Simulation summary

MACE-MPA-0 (machine-learned potential) predicts that a neutral W vacancy (next to 4 Mo, 4 Nb and 6 W) in Nb2W3Mo2 (R3m) (28-atom cell, from the pure elements) has a ΔE$_f$ of 3.3 eV.
DFT-PBE predicts that the (110) surface of MoSi2-type Ti2Zn (I4/mmm) (6.4 Å film) has a mean distance to the closest neighbouring atom of 2.699 Å, a slab thickness between the outermost nuclei of 4.376 Å and a shortest interatomic distance d$_{min}$ of 2.651 Å.
PW91 gives ordered Cd$_{0.5}$Zn$_{0.5}$Se$_{0.5}$S$_{0.5}$ (I2$_1$2$_1$2$_1$) (remark: doubtful: it includes the strain energy of another functional's geometry) a CdZnS$_2$–CdZnSe$_2$ mixing energy (P$\bar{4}$m2 endmembers as reference) of 4.135 meV/atom.
DFT-PBE gives RuNiGe$_2$(010) surface (Pmn2$_1$) (film thickness 5.7 Å) a mean distance to the closest neighbouring atom of 2.429 Å, a slab thickness between the outermost nuclei of 4.791 Å and a shortest interatomic distance d$_{min}$ of 2.416 Å.
SevenNet-l3i5 (machine-learned potential) predicts that ordered Si$_{1.5}$Ge$_{0.5}$C (Imm2) has a ΔE$_f$ of 0.1 eV per atom.
DFT (LDA) gives TiVO$_4$(100) surface (I$\bar{4}$m2) (film thickness 5.7 Å) a work function of 5.0 eV.
Stillinger-Weber (force field) gives Cd2STe (P3m1) a cell volume per atom of 29 Å³/atom.
PBE+D3(BJ) predicts that a free-standing 2D crystal of ordered MoS$_{0.25}$Se$_{0.25}$Te$_{1.5}$ (Pm) (1-layer-thick film) has a computed VBM–CBM gap of 0.0 eV.
DFT-r2SCAN gives yttrium-site scandium in α-YC$_2$ (sublattice concentration 1/8) a DOS near E$_F$ (about ±0.4 eV) of 0.260 states/eV per atom.
DFT-PBEsol predicts that ordered Hf$_{0.5}$Ti$_{1.5}$N(010) surface (Amm2) (film thickness 13.9 Å) has a surface energy σ of 2.4 J/m^2.
HSEsol gives beta-Si$_3$N$_4$ a computed VBM–CBM gap of 5.6 eV. As measured, Si3N4 (amorphous) has a band gap of 5.0 eV (stoichiometric).
DFT-r2SCAN predicts that NbPS (Immm) has a computed VBM–CBM gap of 0.0 eV. As measured, it has a band gap of 0 eV (a metal, no gap).
SCAN predicts that ordered GaP$_{0.5}$As$_{0.5}$(001) surface (C2/m) (film thickness 13.6 Å) has a work function of 5.2 eV.
DFT-PBEsol predicts that a thin (0001)-oriented layer of Ru (≈9-Å-thick layer) has a work function of 5.3 eV.
optB86b-vdW predicts that a neutral missing lanthanum atom (site 1 of 3) in La$_4$Se$_3$O$_4$ (Amm2) (relative to the pure elements, supercell of 33 atoms) (remark: doubtful: it includes the strain energy of another functional's geometry) has a ΔE$_f$ of 10.1 eV.
HSEsol predicts that SnGe$_2$Se$_2$Te(11$\bar{2}$0) surface (P3m1) (film thickness 8.3 Å) has a computed minimum direct band gap of 1.284 eV.